When LiNbO3 (R3c) is measured, the smallest direct gap is 4.3 eV (single crystal, 298 K, direct transition). When monoclinic LiNbO3 (space group No. 12) is calculated with PBEsol, the calculated Eg^dir is 3.692 eV.
We ran PET-OMat-S+D3(BJ) (machine-learned potential) on rhombohedral PbSnAs2 (space group No. 160) and found that its c11 is 56.00 GPa, its c12 is 19.98 GPa, its c13 is 14.53 GPa, its c33 is 35.21 GPa and its c44 is -11.06 GPa.
When trigonal HfTiN2 (space group No. 164) (fixed HfMoN2 cell) is calculated with PBE, the density of states at the Fermi level is 0.561 states/eV per atom and the average electron speed at the Fermi level is 4.036 10⁵ m/s.
We ran PBEsol on rhombohedral ScBN2 (space group No. 160) and found that its directional harmonic mean hole mass ⟨1/mh*⟩⁻¹ is 2.605 m_e.
Measurements on unstrained C (Fd-3m) find a volume of 5.67 Å³/atom (303 K, diffraction). When C (space group R-3m) (+2.4% biaxial strain in the (0001) plane) is calculated with GFN1-xTB (tight binding), the average volume per atom is 9 Å³ per atom.
When tetragonal NaAgSe (space group No. 129) is calculated with PET-OMat-S (machine-learned potential), the ΔEf is -0.6 eV per atom.
When cubic CsNaNiF6 (space group No. 216) is calculated with PBEsol, the electron band mass is 3.35 m_e.
When trigonal PbRhPAs (space group No. 156) is calculated with WC, the ΔEf is 0.0 eV per atom.
We ran HSE06 on orthorhombic In3P2As (space group No. 20) (remark: doubtful: it includes the strain energy of another functional's geometry) and found that its energy relative to the ordered I-4m2 structure is -1.445 meV atom⁻¹.
When In2GaSb3 (space group I-4m2) is calculated with PET-MAD-S 1.6 (machine-learned potential), the bulk elastic modulus is 44 GPa.
When orthorhombic Co3Ni2Si10 (space group No. 71) ([001], [100] shear strain component = +2.4%) is calculated with PET-OMat-S (machine-learned potential), the energy relative to the unstrained structure is 0.881 meV atom⁻¹ and the shear stress τ is 0.920 GPa.
We ran PBE+D3(BJ) on hexagonal ScSbSe2Te2 (space group No. 187) and found that its DOS within ~0.2 eV of EF is 0.639 states/eV per atom.
We ran PBE on tetragonal K2La2Zr3O10 (space group No. 139) and found that its average volume per atom is 16 Å³ per atom.
We ran HSE06@PBE on Mg2Br3I (space group P3m1) (-1.5% uniaxial strain along [11-20]) and found that its calculated VBM–CBM gap is 3.9 eV.
When tetragonal CoAl6 (space group No. 139) is calculated with LDA, the DOS within ~0.2 eV of EF is 0.432 states/eV per atom.
When monoclinic ScGaO3 (space group No. 15) is calculated with r2SCAN+rVV10, the directional harmonic mean hole mass ⟨1/mh*⟩⁻¹ is 2.539 m_e.